First-principles data

Sr2H3B5O11 (C2) by HSE06 hybrid DFT → calculated maximum gap around the Fermi energy 7.306 eV, calculated electronic gap between occupied and empty levels 7.306 eV
MoCo2(001) surface (Cmcm), 8.2 Å film by DFT (PBEsol) → E_vac − E_F 4.95 eV
KCd2F5 (Immm) by DFT (PBEsol) (remark: without LO-TO splitting) → top zone-centre optical mode 449 cm-1
MnGa6 (Cmcm), Zn substituting for Ga (site 2 of 3), 1 in 24 by r2SCAN meta-GGA → unit cell dimension a 7.486 Å, unit cell dimension b 6.482 Å, c lattice constant 8.864 Å, average distance from the dopant site to its 11 nearest neighbors 2.748 Å, relative change in mean atomic volume -0.378 %
InGa2B2Sb5 (R3m) by r2SCAN meta-GGA → unit cell dimension a 4.138 Å, c lattice constant 51.83 Å, density ρ 5.736 g cm⁻³, ⟨d_NN⟩ 2.456 Å, shortest interatomic contact 2.277 Å
WSi5C5N (P1), middle pair by r2SCAN-L (remark: doubtful: it includes the strain energy of another functional's geometry) → pair interaction energy E_int (negative values indicate attraction) -0.010 eV
Sn4S3Se2Te3 (P3m1), neutral S vacancy (site 1 of 3), 36-atom cell, from the pure elements by HSE06+D3(BJ) (remark: doubtful: it includes the strain energy of another functional's geometry) → E_f 0.94 eV
Mo3S2SeTe3 (Cm) by HSEsol → calculated maximum gap around the Fermi energy 1.183 eV, calculated electronic gap between occupied and empty levels 1.183 eV
GeSSe (Pccm) by r2SCAN+D3(BJ) → formation energy per atom -0.35 eV per atom
NiAs-type AlP (P63/mmc), (11-20) surface, 5.4 Å film by DFT-LDA → density of states within about 0.4 eV of the Fermi energy 0.361 states/eV per atom
Co2CuAl3(110) surface (P4/mmm), 8.0 Å film by MACE-MPA-0 (machine-learned potential) → E_surf 1.68 J/m2
Ba2CaBiO6(11-20) surface (R-3), 12.3 Å film by HISS → calculated band gap 0.00 eV
Ca2CoO3 (Immm) by DFT (PBEsol) → mean atomic volume 11.9 Å³ per atom; vs experiment: Ca2CoO3 (Cm): volume = 19.71 Å³/atom (diffraction)
CaLaCuSe2Te (Cmcm), Pb(Cu) center, 1 in 6 by r2SCAN+rVV10 → substitutional energy 2.44 eV
Sr2Pb(001) surface (Pnma), 10.1 Å film by HISS+SOC (remark: doubtful: the k-points may have missed a band edge, or a crossing of bands) → calculated band gap 0.15 eV
TiMn2Sb (Fm-3m) by DFT (PBEsol) → mean atomic volume 13.5 Å³ per atom
Ba2ZnO3 (C2/c), Mn(Zn) center, 1 in 4 by PBEsol+DMFT → maximum dynamically screened moment of a d shell in the paramagnetic state 4.760 Bohr magnetons, largest instantaneous d-electron local moment 4.786 Bohr magnetons
Pd8Ga2Ge(010) surface (Immm), 10.5 Å film by HSEsol → E_vac − E_F 4.95 eV
K5H3F2 (C2/m) by DFT (PBEsol) (remark: without LO-TO splitting) → top zone-centre optical mode 747 cm-1
SnGe4Se3Te2 (Cm), neutral Se vacancy (site 1 of 3), 30-atom cell, from the pure elements by PET-MAD-S 1.6 (machine-learned potential) (remark: doubtful: it relaxed to a cell whose proportions differ from the given one's by over 8%) → E_f 2.18 eV
KIrF6(11-20) surface (R-3m), 3.8 Å film by HISS → electron affinity χ 6.26 eV
Ba4Zn3Ge (Pmm2), Al(Ge) center, 1 in 4 by DFT-LDA (remark: doubtful: it includes the strain energy of another functional's geometry) → substitutional energy 0.95 eV
PbSnSSe (R3m) by MS1 (remark: doubtful: the gap is so narrow that the bands may be inverted) → hole effective mass (harmonic mean over directions) 0.171 m0
InAl3P3Sb (Cm) by M05 → calculated band gap 1.87 eV
Rb2PBr5(100) surface (I4mm), 19.3 Å film by r2SCAN meta-GGA → ionization energy 5.94 eV
La2O3 (R-3c) by MACE-MPA-0 (machine-learned potential) → formation energy per atom -3.56 eV per atom; vs experiment: La2O3 (hexagonal, P-3m1): formation enthalpy = -428.7 kcal/mol (298.15 K)
Ba2In2O5 (C2/m), K substituting for Ba, 12.5% K by DFT (PBEsol) (remark: doubtful) → calculated maximum gap around the Fermi energy 1.274 eV; vs experiment: Ba2In2O5 (Ima2): optical gap = 2.94 eV (at an unstated temperature, by diffuse reflectance spectroscopy, on a polycrystal)
Pd2B (Pnnm), Cu(Pd) center, 1 in 16 by MACE-MPA-0 (machine-learned potential) → substitutional energy 1.07 eV
SbAt3 (R-3), 2D sheet, 3 layers by HSE06+D3(BJ) → ionization energy 6.10 eV
corundum-type In2S3(10-10) surface, 5.7 Å film by PBEsol+D3(BJ) → ionization energy 6.28 eV
Au2Cu2SnSb (I4mm), (100) surface, 8.3 Å film by HSE06 hybrid DFT (remark: doubtful) → density of states within about 0.2 eV of the Fermi energy 0.286 states/eV per atom
Ti6CoCu5(001) surface (C2/m), 6.3 Å film by DFT (PBEsol) → density of states within about 0.2 eV of the Fermi energy 1.317 states/eV per atom, spin polarisation near the Fermi level 11.67 %, highest spin moment of any atom 0.510 Bohr magnetons